Calculated properties

When SnSi4CGe4 (Cm) is calculated with r2SCAN, the lattice constant a is 12.80 Å, the lattice constant b is 3.794 Å, the lattice constant c is 9.372 Å, the density is 4.472 g/cm³, the mean distance to the nearest neighbour is 2.239 Å and the β of the conventional cell is 119.5 °.
When the calcium strontium tin oxide CaSrSn₂O₆ (P4/mmm) (at 6 GPa) is calculated with PBE, the mean electron effective mass is 0.24 electron masses.
We ran GFN1-xTB (tight binding) on the Mo-Ir compound MoIr₉ (P6̄m2) and found that its shear modulus (Hill average) is 53.78 GPa, its Young's modulus (Hill average) is 147.3 GPa, its elastic constant C11 is 333.1 GPa, its elastic constant C12 is 90.03 GPa, its elastic constant C13 is 148.6 GPa and its elastic constant C33 is 254.4 GPa.
We ran r2SCAN on cubic lanthanum aluminate (+2% biaxial strain in the (111) plane) and found that its volume is 11.2 Å³ per atom. Measurements on unstrained LaAlO3 (Pm-3m) find a volume of 11.08 Å³/atom (diffraction).